First-principles data

DFT (PBEsol) gives ordered CdS0.5Se0.5 (No. 160) (+1.5% (0001) biaxial strain) (remark: without LO-TO splitting) a maximum zone-center phonon frequency (no LO-TO splitting) of 259 cm-1.
As measured, InN (F-43m) has a highest zone-centre phonon of 457 cm⁻¹ (film, Raman scattering). GFN1-xTB (tight binding) predicts that cubic indium mononitride (under uniaxial strain of -2% in the [111] direction) (remark: without LO-TO splitting) has a maximum zone-center phonon frequency (no LO-TO splitting) of 431 cm-1.
In the lab, SrS (Fm-3m) shows a zone-centre TO phonon of 185 cm⁻¹. DFT (r2SCAN) predicts that rocksalt strontium monosulfide (No. 225) (remark: without LO-TO splitting) has a maximum zone-center phonon frequency (no LO-TO splitting) of 185 cm-1.
MACE-MPA-0 (machine-learned potential) predicts that ZrAl2SrO6 (No. 44) (remark: without LO-TO splitting) has a maximum zone-center phonon frequency (no LO-TO splitting) of 747 cm-1.
PET-OMat-S (machine-learned potential) predicts that YSc4AlN6 (Cm) (remark: without LO-TO splitting) has a maximum zone-center phonon frequency (no LO-TO splitting) of 626 cm-1.
PET-OMAD-S (machine-learned potential) gives Al2NP (No. 156) (remark: without LO-TO splitting) a maximum zone-center phonon frequency (no LO-TO splitting) of 749 cm-1.
MACE-MPA-0 (machine-learned potential) predicts that MoTiN2 (No. 164) (at p = 5 GPa) (remark: without LO-TO splitting) has a maximum zone-center phonon frequency (no LO-TO splitting) of 564 cm-1.
DFT (r2SCAN) predicts that AgZr3 (No. 221) ((001) in-plane biaxial strain of -1.5%, no out-of-plane cell relaxation) (remark: without LO-TO splitting) has a maximum zone-center phonon frequency (no LO-TO splitting) of 200 cm-1.